Calculated properties

When Ga4SSe2Te [Cm] is calculated with r²SCAN+D3(BJ), the density ρ is 4.887 g/cm3, the average nearest-neighbor distance is 2.436 Å, the unit-cell edge length a is 16.43 Å, the unit-cell edge length b is 3.801 Å, the lattice parameter c is 6.561 Å and the lattice parameter β (conventional cell) is 98.32 °.
We ran DFT-r2SCAN on NTiV [P4/mmm] and found that its density ρ is 5.461 g/cm3, its average nearest-neighbor distance is 1.989 Å, its unit-cell edge length a is 2.982 Å, its lattice parameter c is 3.857 Å and its average distance from the V site to its 2 nearest neighbors is 1.929 Å.
We ran DFT-r2SCAN on LaPd2Y [Fm-3m] and found that its density ρ is 7.902 g/cm3, its average nearest-neighbor distance is 3.110 Å, its unit-cell edge length a is 7.182 Å and its average distance from the Pd site to its 8 nearest neighbors is 3.110 Å.
When Al3PdSc2 [R-3m] is calculated with DFT-r2SCAN, the density ρ is 4.396 g/cm3, the average nearest-neighbor distance is 2.765 Å, the unit-cell edge length a is 5.351 Å, the lattice parameter c is 12.67 Å and the average distance from the Sc site to its 16 nearest neighbors is 3.137 Å.
When OSeZr [P4/nmm] is calculated with DFT-r2SCAN, the density ρ is 6.859 g/cm3, the average nearest-neighbor distance is 2.433 Å, the unit-cell edge length a is 3.675 Å, the lattice parameter c is 6.676 Å and the average distance from the Se site to its 13 nearest neighbors is 3.024 Å.
When CaCl4Zn [I41/a] is calculated with DFT-HSE06, the density ρ is 2.872 g/cm3, the average nearest-neighbor distance is 2.390 Å, the unit-cell edge length a is 6.378 Å, the lattice parameter c is 14.06 Å and the Ca–neighbour distance averaged over the 8 closest atoms is 2.918 Å.
We ran DFT-HSE06 on Pb6SnSe7 [R-3m] and found that its density ρ is 7.811 g/cm3, its average nearest-neighbor distance is 3.070 Å, its unit-cell edge length a is 4.348 Å, its lattice parameter c is 74.58 Å and its average distance from the Se site to its 6 nearest neighbors is 3.075 Å.
We ran DFT-r2SCAN on GaLu2Te [R-3m] and found that its density ρ is 8.834 g/cm3, its average nearest-neighbor distance is 2.916 Å, its unit-cell edge length a is 4.018 Å, its lattice parameter c is 22.07 Å and its average distance from the Lu site to its 6 nearest neighbors is 2.963 Å.
We ran DFT-r2SCAN on FeNi2RuY4 [I4/mmm] and found that its density ρ is 6.853 g/cm3, its average nearest-neighbor distance is 2.906 Å, its unit-cell edge length a is 4.789 Å, its lattice parameter c is 13.31 Å, its Ru–neighbour distance averaged over the 8 closest atoms is 2.905 Å and its Fe–neighbour distance averaged over the 8 closest atoms is 2.905 Å.
Experimentally, GaP (zincblende, F-43m) has a density of 4138 kg/m³ (298 K). When GaP [P42/mnm] is calculated with DFT-r2SCAN, the density ρ is 3.913 g/cm3, the average nearest-neighbor distance is 2.342 Å, the unit-cell edge length a is 6.654 Å, the lattice parameter c is 3.860 Å and the average distance from the P site to its 4 nearest neighbors is 2.366 Å.
We ran DFT-r2SCAN on Ir2SnY [I4/mmm] and found that its density ρ is 13.53 g/cm3, its average nearest-neighbor distance is 2.886 Å, its unit-cell edge length a is 4.435 Å, its lattice parameter c is 7.387 Å and its average distance from the Ir site to its 14 nearest neighbors is 3.073 Å.
We ran DFT-r2SCAN on AlFrS2 [C2/c] and found that its density ρ is 4.003 g/cm3, its average nearest-neighbor distance is 2.634 Å, its unit-cell edge length a is 7.641 Å, its unit-cell edge length b is 12.66 Å, its lattice parameter c is 5.812 Å and its lattice parameter β (conventional cell) is 112.0 °.
We ran DFT-r2SCAN on GaInAsSb [Pmm2] and found that its density ρ is 5.516 g/cm3, its average nearest-neighbor distance is 2.591 Å, its unit-cell edge length a is 4.299 Å, its unit-cell edge length b is 4.338 Å, its lattice parameter c is 6.154 Å and its average distance from the In site to its 4 nearest neighbors is 2.721 Å.
Experimentally, Zn2TiO4 (spinel, Fd-3m) has a density of 5.12 g/cm³. When Zn2TiO4 [P-3m1] is calculated with DFT-HSE06, the density ρ is 4.987 g/cm3, the average nearest-neighbor distance is 1.885 Å, the unit-cell edge length a is 6.052 Å, the lattice parameter c is 5.094 Å and the average distance from the Zn site to its 6 nearest neighbors is 2.153 Å.
In experiments on LaNi2 (Fd-3m), a = 7.353 Å (diffraction). When C15 LaNi2 is calculated with DFT-PBEsol, the density ρ is 8.995 g/cm3, the average nearest-neighbor distance is 2.705 Å, the unit-cell edge length a is 7.234 Å and the average distance from the La site to its 16 nearest neighbors is 3.032 Å.
When C2Hf4PZn [P-6m2] is calculated with DFT-r2SCAN, the density ρ is 10.99 g/cm3, the average nearest-neighbor distance is 2.420 Å, the unit-cell edge length a is 3.343 Å, the lattice parameter c is 13.02 Å and the average distance from the Hf site to its 3 nearest neighbors is 2.303 Å.
We ran r²SCAN+D3(BJ) on S6SnZr2 [C2/m] and found that its density ρ is 3.959 g/cm3, its average nearest-neighbor distance is 2.533 Å, its unit-cell edge length a is 19.19 Å, its unit-cell edge length b is 3.659 Å, its lattice parameter c is 5.896 Å and its lattice parameter β (conventional cell) is 90.74 °.
In experiments on TiAl (P4/mmm), the density is 3.9 g/cm³. When B2 TiAl [Pm-3m] is calculated with DFT-r2SCAN, the density ρ is 3.895 g/cm3, the average nearest-neighbor distance is 2.747 Å, the unit-cell edge length a is 3.172 Å and the average distance from the Ti site to its 8 nearest neighbors is 2.747 Å.
We ran DFT-r2SCAN on LaNiTi2 [P4/mmm] and found that its density ρ is 6.472 g/cm3, its average nearest-neighbor distance is 2.741 Å, its unit-cell edge length a is 3.151 Å, its lattice parameter c is 7.582 Å and its average distance from the Ti site to its 5 nearest neighbors is 2.623 Å.
We ran DFT-r2SCAN on C2GaNb3 [P63/mmc] and found that its density ρ is 7.725 g/cm3, its average nearest-neighbor distance is 2.302 Å, its unit-cell edge length a is 3.122 Å, its lattice parameter c is 18.97 Å and its avg. 1NN shell distance (Nb site) is 2.210 Å.
In experiments on F4Sn (I4/mmm), the density is 4.78 g/cm³ (292 K). When F4Sn [I41md] is calculated with DFT-PBEsol (remark: doubtful), the density ρ is 4.657 g/cm3, the average nearest-neighbor distance is 1.968 Å, the unit-cell edge length a is 6.727 Å, the lattice parameter c is 6.136 Å and the average distance from the Sn site to its 6 nearest neighbors is 2.012 Å.
When Be4Pb2S3Se3 [P3m1] is calculated with DFT-r2SCAN, the density ρ is 5.107 g/cm3, the average nearest-neighbor distance is 2.281 Å, the unit-cell edge length a is 3.698 Å, the lattice parameter c is 21.51 Å and the average distance from the Pb site to its 4 nearest neighbors is 2.864 Å.
We ran DFT-r2SCAN on CsS3V [C2221] and found that its density ρ is 3.517 g/cm3, its average nearest-neighbor distance is 2.474 Å, its unit-cell edge length a is 7.396 Å, its unit-cell edge length b is 12.80 Å, its lattice parameter c is 5.584 Å and its avg. 1NN shell distance (S site) is 2.234 Å.
We ran DFT-r2SCAN on Al5NAs2PSb [Cm] and found that its density ρ is 3.689 g/cm3, its average nearest-neighbor distance is 2.238 Å, its unit-cell edge length a is 20.24 Å, its unit-cell edge length b is 3.857 Å, its lattice parameter c is 5.399 Å and its lattice parameter β (conventional cell) is 105.3 °.